Calculated properties

Within DFT (LDA), 1T-VSe2 (P-3m1) (+1.6% biaxial strain in the (0001) plane) is found to have a volume of 19 Å³ per atom.

Within r²SCAN+D3(BJ), Ba2SeH2 (I4/mmm) (+1% biaxial strain in the (100) plane) is found to have a volume of 24 Å³ per atom.

AsIn3NP (Imm2, no. 44) was studied in DFT-r2SCAN, where its volume equals 23 Å³ per atom.

Within DFT-PBEsol, Ni7Al (I4/mmm) (+0.75% biaxial strain in the (100) plane) is found to have a volume of 11 Å³ per atom.

Within PBEsol+D3(BJ), AgSnGaF6 (P3) (+3% biaxial strain in the (0001) plane) (remark: doubtful: this method may have relaxed the cell to another structure than the given one) is found to have a volume of 13 Å³ per atom.

Within r²SCAN+rVV10, BaN3Re (Cmcm, no. 63) is found to have a volume of 16 Å³ per atom.

Within PET-MAD-S 1.6+D3(BJ) (machine-learned potential), Hf2PtS4Se2 (C2/m, no. 12) is found to have a volume of 22 Å³ per atom.

As2SiZn (R3m, no. 160) was studied in PBEsol+D3(BJ), where its volume equals 21 Å³ per atom.

L12 GaPt3 was studied in DFT-r2SCAN, where its volume equals 15 Å³ per atom. Measurements on GaPt3 (P4/mbm) find a volume of 14.76 Å³/atom (diffraction).

Within DFT-PBEsol, AlO4W (C2/m, no. 12) is found to have a volume of 10 Å³ per atom. Experimentally, it has a volume of 9.78 Å³/atom (diffraction).

GaGeNaO4 (I-4, no. 82) was studied in r²SCAN+rVV10, where its volume equals 14 Å³ per atom.

Within GAM, AsH2SbSr2 (Pm, no. 6) is found to have a volume of 26 Å³ per atom.

Within r²SCAN-L, Sc2ZnAl3 (R-3m) (+1.5% biaxial strain in the (0001) plane) is found to have a volume of 18 Å³ per atom.

AgBaGa3 (I4mm, no. 107) (ε_biax = +1.6% in the (001) plane) was studied in DFT-PBEsol, where its volume equals 23 Å³ per atom.

ClNa (Cmcm, no. 63) was studied in rev-vdW-DF2, where its volume equals 23 Å³ per atom. When ClNa (Fm-3m) is measured, the volume is 22.19 Å³/atom (diffraction).

Within PET-MAD-S 1.6 (machine-learned potential), V2Ru3Zn (P4/mmm) is found to have a volume of 13 Å³ per atom.

HfN2Ti3 (Imma, no. 74) was studied in vdW-DF3-opt2, where its volume equals 13 Å³ per atom.

Within MACE-MPA-0 (machine-learned potential), Se2Sn (Pbcn, no. 60) is found to have a volume of 27 Å³ per atom. In experiments on Se2Sn (P-3m1), the volume is 25.73 Å³/atom (diffraction).

Within DFT-r2SCAN, AgCuGaSc (F-43m, no. 216) is found to have a volume of 16 Å³ per atom.

GaScN2 (C2/m) was studied in DFT-PBEsol, where its volume equals 10 Å³ per atom.

Within r²SCAN+D3(BJ)-ATM, GeO8Sn3 (P-4m2, no. 115) (ε_biax = -2% in the (110) plane) is found to have a volume of 13 Å³ per atom.

Within DFT (LDA), Br3CsPb (R-3c, no. 167) (ε_biax = +3% in the (0001) plane) is found to have a volume of 38 Å³ per atom. Experimentally, unstrained Br3CsPb (Pnma) has a volume of 39.83 Å³/atom (diffraction).

Within optB88-vdW, Al2CuPtTi2 (P-6m2, no. 187) is found to have a volume of 15 Å³ per atom.

Within DFT-r2SCAN, Ge7Si (P-4m2, no. 115) (uniaxial strain ε = -2% along [110]) is found to have a volume of 22 Å³ per atom.

CdZn3O4 (P-4m2) was studied in MS2, where its volume equals 13 Å³ per atom.

Au2Cs2KP2Rb (Pm, no. 6) (at p = 2 GPa) was studied in DFT-HSE06, where its volume equals 30 Å³ per atom.

Within PBEsol+D3(BJ), BrCl2Tl (Cm, no. 8) is found to have a volume of 28 Å³ per atom.

Ba2BrCClN2 (Cm, no. 8) was studied in SG4, where its volume equals 25 Å³ per atom.

Within rigid-ion Morse (force field), Mg2O4Si (P-3m1, no. 164) (uniaxial strain ε = -1.2% along [1-100]) is found to have a volume of 11 Å³ per atom. Experimentally, unstrained Mg2O4Si (Pnma) has a volume of 10.31 Å³/atom (77 K, diffraction).

Within PET-OMAD-S (machine-learned potential), CGa2Mo2 (P63/mmc, no. 194) is found to have a volume of 14 Å³ per atom.

Ag2BaS2SeSr (Cm, no. 8) (at p = 3 GPa) was studied in WC, where its volume equals 25 Å³ per atom.

Within HSEsol, Al6Ge2Ru (P-62m, no. 189) is found to have a volume of 16 Å³ per atom.